Computed values

According to LDA, rock-salt indium(III) nitride (space group Fm-3m) has a longitudinal speed of sound in a polycrystal of 6.243 km/s, a transverse speed of sound in a polycrystal of 3.570 km/s and an elastic Debye temperature of 510.2 K. As measured, InN (P63mc) has a Debye temperature of 660 K (calorimetric, fit over narrow temperature range, heat capacity Debye fit).
According to PET-OMat-S (machine-learned potential), the Fe-Ir compound FeIr3 (space group Pm-3m) (remark: not the ground state) has a longitudinal speed of sound in a polycrystal of 4.384 km/s, a transverse speed of sound in a polycrystal of 2.913 km/s and an elastic Debye temperature of 394.3 K.
According to r2SCAN, calcium boride (CaB6) (space group Pm-3m) (with the lattice vectors of LaB6) has a longitudinal speed of sound in a polycrystal of 10.52 km/s, a transverse speed of sound in a polycrystal of 6.097 km/s and an elastic Debye temperature of 928.0 K. As measured, unstrained CaB6 (Pm-3m) has a Debye temperature of 700 K (diffraction, x-ray).
According to PET-OMat-S (machine-learned potential), Fe4C (space group Pm-3m) has a longitudinal speed of sound in a polycrystal of 5.989 km/s, a transverse speed of sound in a polycrystal of 2.535 km/s and an elastic Debye temperature of 387.9 K.
According to PET-OMat-S (machine-learned potential), cubic hafnium dioxide (space group Fm-3m) has a longitudinal speed of sound in a polycrystal of 6.126 km/s, a transverse speed of sound in a polycrystal of 3.294 km/s and an elastic Debye temperature of 494.3 K. Experimentally, HfO2 (P21/c) has a Debye temperature of 484 K (polycrystal, from elastic constants, from sonic-resonance elastic moduli).
At the AM05 level, mercuric telluride (HgTe) (space group F-43m) shows a longitudinal speed of sound in a polycrystal of 2.736 km/s, a transverse speed of sound in a polycrystal of 1.365 km/s and an elastic Debye temperature of 139.4 K. As measured, it has a longitudinal speed of sound of 2.76 km/s (298 K) and a Debye temperature of 141.5 K.
According to r2SCAN, AlAs (space group Pa-3) has a longitudinal speed of sound in a polycrystal of 5.920 km/s, a transverse speed of sound in a polycrystal of 3.546 km/s and an elastic Debye temperature of 422.3 K. In the lab, AlAs (F-43m) shows a longitudinal speed of sound of 5.7 km/s (approximate, derived from GaAs/AlAs superlattice line frequencies with elastic model, along growth axis, Raman folded acoustic phonons). In the lab, AlAs (cubic, F-43m) shows a Debye temperature of 417 K (300 K).
At the PET-OMat-S (machine-learned potential) level, rock-salt zinc(II) oxide (space group Fm-3m) shows a longitudinal speed of sound in a polycrystal of 5.975 km/s, a transverse speed of sound in a polycrystal of 2.933 km/s and an elastic Debye temperature of 451.9 K. Measurements on ZnO (P63mc) find a longitudinal speed of sound of 6350 m/s and a transverse speed of sound of 2945 m/s (single crystal, thickness shear mode). Measurements on ZnO (wurtzite, P63mc) find a Debye temperature of 416 K (calorimetric, low-temperature limit).